Computed values

Co2PtTiAl4 (Amm2) | vdW-DF-C09 | V/N: 13.5 A^3/atom
Si3CO8 (C2) | MACE-MPA-0 (machine-learned potential) | V/N: 12.3 A^3/atom
NaSr3SbO6 (R-3c) | DFT (PBE) | V/N: 15.0 A^3/atom
zinc monoxide | optB88-vdW | V/N: 12.2 A^3/atom [expt.: volume 11.90 Å³/atom (298 K, diffraction)]
In5N2P3 (R3m) | DFT (r2SCAN) | V/N: 21.5 A^3/atom
HfMoN2 (P-6m2) | DFT (PBEsol) | V/N: 10.7 A^3/atom
marcasite FeTe2 (Pnnm) | MACE-MPA-0 (machine-learned potential) | V/N: 20.6 A^3/atom [expt.: volume 21.44 Å³/atom (diffraction)]
IrSbTe (Pca2_1) | MACE-MPA-0 (machine-learned potential) | V/N: 22.6 A^3/atom